Within r²SCAN+U, MgNiFe2Mo2O8 in C2/m is found to have a density of 5.45 g/cm^3 and a formation energy with respect to competing phases of 13 meV atom⁻¹.
The (010) surface of Ag2CdSiSeS3 in Cm was studied in DFT-r2SCAN, where its specific surface energy equals 0.46 J/m².
Within DFT-r2SCAN, La2ScNi2PtC4 in Cm is found to have an E_form of -0.48 eV/atom.
MnTlAs in P4/nmm was studied in DFT-r2SCAN, where its density equals 7.55 g/cm^3, its atomization energy per atom equals 3.03 eV/atom and its total density of states (TDOS) at EF equals 0.057 per eV per atom.
Experimentally, SrO (Fm-3m) has a shear modulus of 58.7 GPa. Experimentally, SrO (cubic, Fm-3m) has a Young's modulus of 143 GPa (polycrystal, 293 K). Within DFT-r2SCAN, SrO in P6_3/mmc is found to have a modulus of elasticity in shear of 26 GPa and a tensile modulus of 70 GPa.
La6NbNi in P6_3/mmc was studied in DFT-r2SCAN, where its largest atomic magnetic moment equals 0.97 μB, its magnetization equals 0.00 T, its absolute DOS spin polarization at EF equals 0.00 % and its energy of the lowest non-ferromagnetic order relative to the ferromagnetic state equals -7 meV per magnetic atom.
CaLaO2 in Fd-3m was studied in DFT-r2SCAN, where its density equals 5.67 g/cm^3, its formation energy with respect to competing phases equals 89 meV atom⁻¹, its atomization energy per atom equals 5.98 eV/atom and its total density of states (TDOS) at EF equals 0.29 per eV per atom.
FeTa2Te6 in P4/mmm was studied in r²SCAN+rVV10, where its calculated bandgap energy equals 0.00 eV.
In the lab, Bi2MoO6 (γ, Pca21) shows an optical gap of 2.84 eV (powder, direct-gap Kubelka-Munk plot, 16 nm crystallites, diffuse reflectance). Bi2MoO6 in Cmce was studied in DFT-HSE06, where its calculated bandgap energy equals 0.98 eV.
MgCN2(110) surface in I-42d was studied in r²SCAN+rVV10, where its specific surface energy equals 0.62 J/m².
ZnMn4S5 in I-4m2 was studied in DFT-HSE06, where its calculated minimum direct band gap equals 3.60 eV.
InSn3 in P6/mmm was studied in r²SCAN+rVV10, where its density equals 7.30 g/cm^3, its atomization energy per atom equals 3.21 eV/atom and its total density of states (TDOS) at EF equals 0.449 per eV per atom.
Within DFT-r2SCAN, Lu3MgN in Pm-3m is found to have an atomic volume of 21.1 Å3/atom.
Within r²SCANh, Ba12Lu5Bi9O42 in I4/m is found to have a net spin moment of 0.00 Bohr magnetons per atom.
Within DFT-HSE06, chalcopyrite MgSiAs2 in I-42d is found to have a net spin moment of 0.00 Bohr magnetons per atom.
In experiments on Cu2O(SO4) (C2/m), the formation enthalpy is -223.8 kcal/mol (single crystal, 298 K). Cu2O(SO4) in Fddd was studied in r²SCAN+U, where its E_form equals -1.16 eV/atom.